DFT results

[r2SCAN+U, at 300 K with vibrations] wolframite-type MnMoO4 in No. 13: atomic volume at room temperature with phonon contributions (r2SCAN+U) = 11.57 Å^3/atom [experimental value: MnMoO4 (C2/m): volume = 14.23 Å³/atom (diffraction)]